{"compound": "SnPtYLi", "space_group": "F-43m", "method": "hybrid DFT (HSE06)", "calculated minimum direct band gap [eV]": 1.638}
{"compound": "In2Al2PSb2As", "space_group": "C2", "system": "on the lattice of Ga2Al2PSb2As", "method": "r²SCAN-L", "calculated energy band gap [eV]": 1.33}
{"compound": "Cu3Al5", "space_group": "Amm2", "method": "HISS", "electronic density of states near the Fermi level (within about 0.2 eV) [states/eV per atom]": 0.224}
{"compound": "Ge3Si2C3", "space_group": "Fmm2", "method": "r²SCAN+rVV10", "remark": "doubtful: it includes the strain energy of another functional's geometry", "enthalpy of formation [eV/atom]": 0.29}
{"compound": "LaMgAg2In2", "space_group": "P-3m1", "method": "optB86b-vdW", "mean atomic volume [Å³ per atom]": 23.4}
{"compound": "Zn6SnO8", "space_group": "Fm-3m", "method": "PBEsol+U", "mean atomic volume [Å³ per atom]": 10.7}
{"compound": "bismuth dioxide", "space_group": "C2/c", "method": "DD-r²SCANH", "calculated energy band gap [eV]": 2.67, "experiment": "optical gap 2.0 eV (at an unstated temperature)"}
{"compound": "Zn5S3SeTe", "space_group": "R3m", "method": "Stillinger-Weber (force field)", "K0 [GPa]": 100}
{"compound": "InScS2", "space_group": "P6_3/mmc", "method": "MACE-MPA-0 (machine-learned potential)", "GH [GPa]": 23.07, "VRH-averaged elastic modulus E [GPa]": 57.42, "C11 [GPa]": 71.88, "C12 [GPa]": 22.02, "C13 [GPa]": 17.98, "C33 [GPa]": 77.71}
{"compound": "Cu4InY3O8", "space_group": "R-3m", "method": "DFT-PBEsol", "mean atomic volume [Å³ per atom]": 14.8}
{"compound": "TiScO", "space_group": "P4/nmm", "method": "SevenNet-0 (machine-learned potential)", "remark": "without LO-TO splitting", "top zone-centre optical mode [cm^-1]": 447}
{"compound": "HfZrS3Te", "space_group": "P3m1", "system": "(0001)-plane biaxial strain: +1%, cell clamped out of plane", "method": "rVV10", "remark": "without LO-TO splitting", "top zone-centre optical mode [cm^-1]": 303}
{"compound": "chalcopyrite silver aluminum selenide", "system": "uniaxial [100] strain of -1%", "method": "DFT (r2SCAN)", "E(ε) − E(0) [meV/atom]": 0.274, "uniaxial stress (+ tensile, − compressive) [GPa]": -0.352}
{"compound": "Ga3Cu2La", "space_group": "P6/mmm", "system": "+1.6% (10-10) biaxial strain", "method": "AM05", "electronic density of states near the Fermi level (within about 0.2 eV) [states/eV per atom]": 0.292, "E(ε) − E(0) [meV/atom]": 5.059, "⟨σ∥⟩ (tension positive) [GPa]": 2.915}
{"compound": "CdZn2STe2", "space_group": "I-4m2", "system": "+3% uniaxial strain along [001]", "method": "hybrid DFT (HSE06)", "mean atomic volume [Å³ per atom]": 27.8}
{"compound": "BiCoS", "space_group": "Pmn2_1", "system": "+0.75% (010) biaxial strain", "method": "DFT-PBEsol", "remark": "without LO-TO splitting", "top zone-centre optical mode [cm^-1]": 336}
{"compound": "SrHOBr", "space_group": "P6_3mc", "system": "at the lattice parameters of SrHOCl", "method": "WC", "calculated energy band gap [eV]": 4.60}
{"compound": "delta-AuSn", "space_group": "P63/mmc", "system": "+1% uniaxial strain along [1-100]", "method": "DFT (r2SCAN)", "remark": "doubtful: the k-mesh, or the interpolation on it, may be too coarse", "minimum first-shell distance around Au [Å]": 2.788}
{"compound": "Cu3BaO4", "space_group": "Cmmm", "system": "+3% (010) biaxial strain", "method": "BEEF-vdW", "mean atomic volume [Å³ per atom]": 16.5, "experiment": "unstrained Cu3BaO4 (Cmmm): volume 14.97 Å³/atom (diffraction)"}
{"compound": "SrBaLiO6I", "space_group": "R3", "method": "CAM-B3LYP", "calculated minimum direct band gap [eV]": 7.339}
{"compound": "Ba2ScSnO6", "space_group": "Fm-3m", "method": "SevenNet-l3i5 (machine-learned potential)", "longitudinal sound velocity vl (polycrystalline) [km/s]": 6.068, "polycrystalline shear wave velocity [km/s]": 3.343, "θD from elastic constants [K]": 450.9}
{"compound": "WC-type molybdenum monocarbide", "system": "+2% (10-10) biaxial strain", "method": "DFT (r2SCAN)", "mean atomic volume [Å³ per atom]": 10.6}
{"compound": "RhW", "space_group": "Pmma", "method": "r²SCAN+SOC", "mean atomic volume [Å³ per atom]": 14.6}
{"compound": "Zn5S2SeTe2", "space_group": "R3m", "system": "uniaxial [1-100] strain of +1.5%", "method": "DFT-PBEsol", "remark": "without LO-TO splitting", "top zone-centre optical mode [cm^-1]": 323}